Computed values

Mn2PtGe [P4/mmm, No. 123] (-2.4% uniaxial strain parallel to [100]) was studied in SCAN, where its magnetic moment equals 1.99 μ_B/atom.
Within PET-OMAD-S (machine-learned potential), MoAl5 [Amm2, No. 38] is found to have a K0 of 110 GPa.
Within DD-r2SCANH, In4Se3S [R3m, No. 160] (ε_biax = +1% in the (0001) plane) is found to have a computed band gap Eg of 1.36 eV.
Al4TiO8 [C2/m, No. 12] was studied in r2SCAN+rVV10, where its formation energy equals -3.34 eV atom⁻¹.
MgYPdAg [F-43m] was studied in MS2, where its average DOS within approximately ±0.2 eV of the Fermi level equals 0.632 states/eV per atom and its average Fermi velocity equals 6.102 10⁵ m/s.
Ga7P3As2Sb2 [R3m] (+2.4% shear strain between [11-20] and [0001]) was studied in hybrid DFT (HSE06), where its computed smallest direct gap equals 0.311 eV, its strain energy equals 1.716 meV atom⁻¹ and its σ_shear equals 0.978 GPa.
Within mTASK, CsRbAuF6 [Cm, No. 8] (ε_biax = +3% in the (010) plane) is found to have a computed band gap Eg of 0.00 eV.
Cu2SiS3 [Imm2, No. 44] was studied in PET-OMat-S (machine-learned potential) (remark: without LO-TO splitting), where its ω_max(Γ) equals 534 cm-1.
Hf2B [R-3m, No. 166] was studied in DFT-PBEsol, where its lowest optical phonon frequency at Γ (imaginary shown as negative) equals 43.35 cm-1.
PbSbO2I [P21/m] was studied in hybrid DFT (HSE06), where its lattice parameter along the a axis equals 7.405 Å, its cell length b equals 4.186 Å, its unit-cell parameter c equals 8.292 Å, its density ρ equals 6.484 g/cm^3, its average nearest-neighbor distance equals 2.309 Å and its conventional-cell β equals 103.5 °.
Within PBEsol+SOC, tetragonal rutile SnO2 (+1.2% uniaxial strain parallel to [100]) is found to have a computed smallest direct gap of 0.982 eV. Measurements on unstrained SnO2 (rutile, P42/mnm) find a band gap of 3.62 eV (298 K).
CsPbBr3 [R-3c, No. 167] was studied in B3LYP, where its mean atomic volume equals 43.8 Å3/atom. In the lab, CsPbBr3 (Pnma) shows a volume of 39.66 Å³/atom (293 K, diffraction).
BaSrCaWO6 [F-43m, No. 216] was studied in DD-r2SCANH, where its computed smallest direct gap equals 5.163 eV.
VCo3 [Pm-3m] was studied in DFT (r2SCAN) (remark: without LO-TO splitting), where its ω_max(Γ) equals 290 cm-1.
Within HSE06@PBE, BaZnAsF [P4/nmm, No. 129] is found to have a computed smallest direct gap of 0.965 eV.
Within AM05, ZrPdAuAl [Imm2, No. 44] is found to have an average DOS within approximately ±0.4 eV of the Fermi level of 0.461 states/eV per atom.